Simulation summary

crystal & symmetry & case & theory & remark & result & measured \\
\hline
Pd7Cu & Fm-3m & - & OFR2 & - & energy of formation -0.04 eV/atom & - \\
Bi$_5$Rh$_2$O$_{12}$ & C2/m & (10$\bar{1}$) surface plane & r²SCAN & - & surface energy 0.43 J/m2 & - \\
SrCa$_3$O$_4$ & Pm$\bar{3}$m & - & Boltzmann equation in r2SCAN & - & share of the lattice thermal conductivity that is tunnelling between modes at 300 K by the Boltzmann equation in r2SCAN 3.00 %; ratio of the best direction's lattice thermal conductivity to the worst's at 300 K by the Boltzmann equation in r2SCAN 1.00; lattice thermal conductivity in its worst direction at 300 K by the Boltzmann equation in r2SCAN 10.97 W/(m K); mean width of the phonons, as a share of their frequency, at 300 K by the Boltzmann equation in r2SCAN 2.90 %; mean lattice thermal conductivity in r2SCAN at 300 K 10.97 W/(m K) & - \\
Mn$_2$Co$_3$Al & Cmmm & - & r2SCAN+DMFT at 600 K with a fixed double counting, paramagnetic, with an assumed rate for phonons & - & resistivity at 600 K by DMFT 159 μΩ cm; Seebeck coefficient at 600 K by DMFT 15.9 μV/K & - \\
MgBeSn$_2$P$_4$ & I$\bar{4}$ & temperature: 600, bands: hse06, doping: 19 & Boltzmann transport with scattering in proportion to the density of states (r2SCAN's bands fitted to HSE06's, with spin-orbit coupling) & - & Seebeck coefficient with 10¹⁹ electrons per cm³ at 600 K, with scattering in proportion to the density of states -274 μV/K; Seebeck coefficient with 10¹⁹ holes per cm³ at 600 K, with scattering in proportion to the density of states 320 μV/K & - \\
YRh & Cmcm & - & r2SCAN+rVV10 & - & net moment 0.00 μB/atom & - \\
PbCuF$_6$ & P$\bar{1}$ & - & HSE06 & without scattering by spins & lattice thermal conductivity along a at 300 K by the Boltzmann equation in HSE06 2.72 W/(m K); lattice thermal conductivity along b at 300 K by the Boltzmann equation in HSE06 2.14 W/(m K); lattice thermal conductivity along c at 300 K by the Boltzmann equation in HSE06 3.46 W/(m K); mean lattice thermal conductivity with one isotope of each element at 300 K by the Boltzmann equation in HSE06 2.57 W/(m K); lattice thermal conductivity in its best direction at 300 K by the Boltzmann equation in HSE06 3.49 W/(m K) & - \\
RuGa$_2$ & Fddd & (111) surface plane & r²SCAN & - & surface energy 1.71 J/m2 & - \\
FeB-type YPt & Pnma & - & r2SCAN+rVV10 & - & plasma frequency along a 4.06 eV; plasma frequency along b 4.27 eV; plasma frequency along c 3.16 eV; highest plasma frequency of any direction 4.27 eV & - \\
copper zinc silicon selenide & Pmn2$_1$ & - & r²SCAN & - & lattice thermal conductivity along a at 300 K by the Boltzmann equation in r2SCAN 4.98 W/(m K); lattice thermal conductivity along b at 300 K by the Boltzmann equation in r2SCAN 4.22 W/(m K); lattice thermal conductivity along c at 300 K by the Boltzmann equation in r2SCAN 5.42 W/(m K); free path beyond which half of the heat is carried at 300 K by the Boltzmann equation in r2SCAN 163.8 nm; mean lattice thermal conductivity with one isotope of each element at 300 K by the Boltzmann equation in r2SCAN 4.92 W/(m K); share of the heat-carrying phonons' scattering that is by four-phonon collisions at 300 K by the Boltzmann equation in r2SCAN 13.0 % & - \\
PtVO$_4$ & I4$_1$md & - & r2SCAN+U & - & density 8.29 g/cm³; energy above competing phases -4 meV/atom & - \\
Ba$_3$CoO$_5$ & P4/ncc & - & HSE06 & - & calculated band gap 2.17 eV & - \\
PdCd6 & Cmcm & - & r²SCAN & - & volume 20.5 Å³/atom & - \\
CdAlAsSe & R3m & - & r2SCAN+rVV10 & - & shear modulus 28 GPa; Young's modulus 73 GPa & - \\
CaSc$_2$Te$_4$ & P2/m & - & derived from AMSET without the carriers' screening of phonons (r2SCAN's bands fitted to HSE06's, with spin-orbit coupling), and from the phonons' Boltzmann equation (r2SCAN+rVV10) & - & peak figure of merit with holes at 300 K for the calculated lattice 0.0208 & - \\
Ti$_3$SnO & Pm$\bar{3}$m & - & r2SCAN, from the optical spectrum & - & plasma energy of the free electrons 4.02 eV & - \\
HoCuAs$_2$ & P4/nmm & - & r²SCAN & 4f moments left out & net moment 0.00 μB/atom & - \\
KRh$_2$As$_2$ & I4/mmm & - & r2SCAN+rVV10 & - & volume 20.9 Å³/atom & - \\
YSb(PO4)2 & I-4m2 & - & HSE06 & - & net moment 0.00 μB/atom & - \\
Sc$_2$ZrTe$_4$ & C2/m & - & HSE06 with spin-orbit coupling & - & band gap by HSE06 with spin-orbit coupling 0.00 eV; inversion energy by HSE06 (negative if inverted) 0.73 eV & - \\
CaTa4VO12 & P1 & - & r2SCAN+U & - & free path beyond which half of the heat is carried at 300 K by the Boltzmann equation in r2SCAN+U 20.4 nm; share of the heat-carrying phonons' scattering that is by four-phonon collisions at 300 K by the Boltzmann equation in r2SCAN+U 11.5 % & - \\
TlHfSe$_2$ & P$\bar{3}$m1 & - & r2SCAN+rVV10 & - & volume 25.4 Å³/atom & - \\
2H-molybdenum ditelluride & - & - & HSE06, with r2SCAN's spin-orbit correction & - & calculated band gap in the photodiode 1.17 eV & - \\
CdAlSbS & R3m & - & r2SCAN+rVV10 with the gap of HSE06, with independent particles & - & film's extinction coefficient k at 633 nm 0.03; film's refractive index n at 633 nm 2.96 & - \\
Pd$_5$InSe & P4/mmm & - & G₀W₀@r2SCAN & - & lifetime of electrons at 2 eV by G0W0 7.5 fs; inelastic mean free path of electrons at 2 eV by G0W0 4.9 nm; inelastic mean free path of electrons at 5 eV by G0W0 1.7 nm; lifetime of holes at 2 eV by G0W0 7.9 fs; inelastic mean free path of holes at 2 eV by G0W0 1.5 nm & - \\
Sc$_5$SbTe$_4$ & I4/m & - & r²SCAN & - & net moment 0.00 μB/atom & - \\
InGaN$_2$ & I$\bar{4}$2d & - & r2SCANh & - & static permittivity 11.2 & - \\
KBBF & R$\bar{3}$c & - & r²SCAN & - & bulk modulus 54 GPa & bulk modulus = 31 GPa (synchrotron powder XRD to 10.2 GPa) \\
Zn$_3$In$_2$Te$_6$ & R3 & - & HSE06 & - & calculated least direct gap 1.57 eV & - \\
Ba2AuIn5 & Amm2 & - & r²SCAN & - & shear modulus 15 GPa; Young's modulus 39 GPa & - \\
Sr4(CN2)N2 & Pnma & - & r²SCAN & - & volume 18.8 Å³/atom & volume = 18.72 Å³/atom (150 K, diffraction) \\
Ta2O5 & C2 & - & r2SCAN+rVV10 & - & energy of formation -2.73 eV/atom & Ta2O5 (phase not stated): formation enthalpy = -488.8 kcal/mol (298 K, combustion calorimetry) \\